When a neutral In vacancy (site 2 of 2) in In2AlN3 in P3m1 (24-atom cell) is calculated with LAK, the net magnetic moment of the simulation cell (spin only) is 3 μ_B and the largest local spin magnetic moment μ_spin is 0.596 μ_B.
When Cd₄Zn₂SeSTe₄ in #5 is calculated with PET-OMAD-S (machine-learned potential), the formation energy is -0.4 eV per atom.
We ran DFT-PBE on tungsten and found that its volume per atom is 16 Å^3/atom. Experimentally, W (Im-3m) has a volume of 15.85 Å³/atom (298 K, diffraction).
When beta-quartz germania is calculated with DFT-HSE06, the calculated E_gap is 4.9 eV. In the lab, GeO2 (rutile, P42/mnm) shows a band gap of 4.68 eV.